Calculated properties

Calculations on CuAuSn<sub>8</sub> (C222) with PBE yield a density of states within about 0.2 eV of the Fermi level of 0.482 states/eV per atom.
Calculations on ordered Hf<sub>0.5</sub>Ti<sub>0.5</sub>O<sub>2</sub> (I-4m2) (at 5 GPa) with HSE06 yield a calculated band gap of 3.74 eV. In experiments on Hf0.5Ti0.5O2 (orthorhombic, Pbcn), the optical gap is 3.42 eV (film, as deposited, indirect allowed transition, XPS Hf:Ti 0.48:0.52, optical absorption).
With PBE+D3(BJ), we obtain for ordered LiGaS<sub>0.25</sub>Se<sub>1.75</sub> (P3m1) a density of states within about 0.4 eV of the Fermi level of 0.199 states/eV per atom.
Calculations on Al<sub>6</sub>PAs<sub>3</sub>Sb<sub>2</sub> (Pmm2) (+1.2% uniaxial strain along [010]) with LDA yield a volume of 24.1 Å³ per atom.
Calculations on Au<sub>2</sub>HgSiTe<sub>4</sub> (I-42m) with LDA yield an energy of formation of 0.02 eV per atom.
Calculations on ordered Ba<sub>0.875</sub>Ca<sub>0.125</sub>ZrO<sub>3</sub> (Pm-3m) with PBE yield an energy of formation of -3.28 eV per atom.
With PET-OMat-S (machine-learned potential), we obtain for δ′-NbN (P63/mmc) (+3% biaxial strain in the (0001) plane, other dimensions held) a lowest optical phonon at the zone centre (negative if imaginary) of 150.1 cm⁻¹.
Calculations on Zr<sub>4</sub>NbN<sub>5</sub> (Immm) with PBEsol yield a density of states within about 0.2 eV of the Fermi level of 0.371 states/eV per atom.
With HSE06, we obtain for BiMn<sub>2</sub>ScO<sub>6</sub> (R3) a calculated band gap of 0.66 eV.
Calculations on KF (Fm-3m) (+2.4% biaxial strain in the (111) plane) with PBE yield a static permittivity of 7.0. Experiment gives unstrained KF (NaCl type, Fm-3m) a static permittivity of 5.5 (infrared reflectivity oscillator fit).
With PBEsol, we obtain for Cu<sub>2</sub>SnWO<sub>6</sub> (R-3) a volume of 10.9 Å³ per atom.
Calculations on rock-salt KCl (Fm-3m) with r2SCAN+rVV10 yield a bulk modulus of 21 GPa. Measurements on it find a bulk modulus of 17.35 GPa (NaCl structure, ultrasonic).
With HSE06, we obtain for Pb<sub>2</sub>BiVO<sub>6</sub> (P4/mmm) (remark: not the ground state) a net moment of 0.10 μB per atom.
Calculations on Ag2CoAl (P3m1) (at 2.5 GPa) with LDA yield a density of states within about 0.2 eV of the Fermi level of 0.683 states/eV per atom, a mean Fermi velocity of 3.829 10⁵ m/s, a spin polarisation near the Fermi level of -28.63 % and a largest spin moment on one atom of 0.876 μB.
With PBEsol, we obtain for PbCaTi<sub>2</sub>O<sub>6</sub> (P4/mmm) (remark: doubtful) a mean electron mass of 0.60 electron masses.
With TPSS, we obtain for In<sub>3</sub>Ga<sub>4</sub>Sb<sub>7</sub> (R3m) (remark: doubtful: it includes the strain energy of another functional's geometry) an energy of formation of -0.07 eV per atom.
With r2SCAN+D3(BJ), we obtain for ordered ReSSe<sub>0.5</sub>Te<sub>0.5</sub> (P3m1) a volume of 20.0 Å³ per atom.
Calculations on LiAsCr4O8 (Imm2) with PW91 yield a calculated smallest direct gap of 1.108 eV.
With PBEsol, we obtain for TiCoNiSi<sub>6</sub> (P3m1) a lattice constant a of 3.661 Å, a lattice constant c of 10.74 Å, a density of 4.447 g/cm³, a mean distance to the nearest neighbour of 2.316 Å, a shortest distance from Si to its first shell of neighbours of 2.250 Å and a longest distance from Si to its first shell of neighbours of 2.852 Å.
Calculations on ordered PbTe<sub>0.5</sub>S<sub>0.5</sub> (Ima2) with TPSS (remark: doubtful: it includes the strain energy of another functional's geometry) yield an energy of formation of -0.32 eV per atom.
With PBEsol, we obtain for YIn<sub>2</sub>GaN<sub>4</sub> (I4/mmm) a volume of 12.3 Å³ per atom.
With PET-OMAD-S+D3(BJ) (machine-learned potential), we obtain for As<sub>4</sub>P<sub>3</sub>Cl<sub>3</sub> (Pc) a bulk modulus of 8 GPa.
Calculations on ordered AlP<sub>0.5</sub>As<sub>0.5</sub> (P3m1) with PBE0 yield a calculated smallest direct gap of 3.316 eV.
With r2SCAN, we obtain for CuMnO2 (P-1) a lattice constant a of 2.878 Å, a lattice constant b of 3.130 Å, a lattice constant c of 5.887 Å, a density of 5.446 g/cm³, a mean distance to the nearest neighbour of 1.855 Å and a shortest distance from O to its first shell of neighbours of 1.832 Å. Measurements on it find a = 5.575, b = 2.88, c = 5.893 Å (triclinic distorted delafossite, C-1 setting, 2 K, neutron powder diffraction, on the paper's own axes). Measurements on CuMnO2 (crednerite, C2/m) find a density of 5.34 g/cm³.